formula, symmetry, case, measured, functional, remark, result
tetragonal CaLa4Se5, "I4/m, #87", -, -, PBEsol, -, density of states within about 0.4 eV of the Fermi level 0.512 states/eV per atom
orthorhombic La3Zn2Sn2, "Immm, #71", -, -, r2SCAN, -, volume 28.7 Å³/atom
monoclinic ordered Sn0.125Ge0.75Si0.125, "Cm, #8", "neutral Ge vacancy (site 1 of 12), vs. pure elements, 32 atoms/cell", -, r2SCAN, -, defect formation energy 2.23 eV
monoclinic PtV2Se6, "C2/m, #12", "2D slab, 1L", -, HISS, -, net moment 0.35 μB/atom
monoclinic Au2Ag3, "C2/m, #12", -, -, r2SCAN, -, lattice constant a 9.110 Å; lattice constant b 4.130 Å; lattice constant c 6.441 Å; density 13.71 g/cm³; mean distance to the nearest neighbour 2.892 Å; β of the conventional cell 134.2 °
orthorhombic RuB2(100), -, film thickness 18.5 Å, "bulk RuB2 (orthorhombic layered, puckered boron honeycomb, Pmmn): band gap 0 eV (metallic, no gap)", r2SCAN, -, calculated band gap 0.00 eV
Hf3Se2, I4/mmm, "sheet, 1 layer", -, r2SCAN+D3(BJ), -, calculated band gap 0.00 eV
monoclinic La3In2Ga2(010), "C2/m, #12", film thickness 10.4 Å, -, optPBE-vdW, doubtful: it includes the strain energy of another functional's geometry, surface energy 0.98 J/m2
orthorhombic MoRhP, "Pnma, #62", "neutral Rh vacancy, vs. pure elements, 24 atoms/cell", -, PBEsol, -, defect formation energy 1.94 eV
rhombohedral Sr2CaAl9, "R-3m, #166", "neutral Al vacancy (site 3 of 3), 48 atoms per supercell", -, r2SCAN, -, mean outward shift of the defect site's first shell of neighbours -0.040 Å; largest shift of a host atom 0.286 Å
CuPN2, I-42d, "W substituting for Cu, 1 in 8", -, r2SCAN+D3(BJ), doubtful, net spin moment of the cell 0.121 μB; largest spin moment on one atom 0.024 μB
TaSe2, P-6m2, "V substituting for Ta (site 1 of 3), 1 in 12", -, r2SCAN, "doubtful: the cells may be in different spin or electronic states, so their differences needn't come from the stated change", density of states within about 0.4 eV of the Fermi level 0.369 states/eV per atom; spin polarisation near the Fermi level 1.33 %; net spin moment of the cell 0.779 μB
tetragonal LaPdNiGe2(100), "P4/nmm, #129", film thickness 4.2 Å, -, optB88-vdW, doubtful: it includes the strain energy of another functional's geometry, surface energy 1.35 J/m2
SrMg2PtGa, -, "(100) film, about 9 Å thick, with Si for the outermost Ga", -, r2SCAN, -, calculated band gap 0.00 eV
cubic Mg7PdC4, "Fd-3m, #227", long dopant–dopant distance, -, PBEsol+SOC, doubtful: it includes the strain energy of another functional's geometry, interaction energy of the pair (negative for attraction) -0.884 eV
cubic MgS, "I-43m, #217", -, "MgS (Fm-3m): bulk modulus 78.9 GPa (powder, high-pressure equation of state)", PET-MAD-S 1.6 (machine-learned potential), -, bulk modulus 42 GPa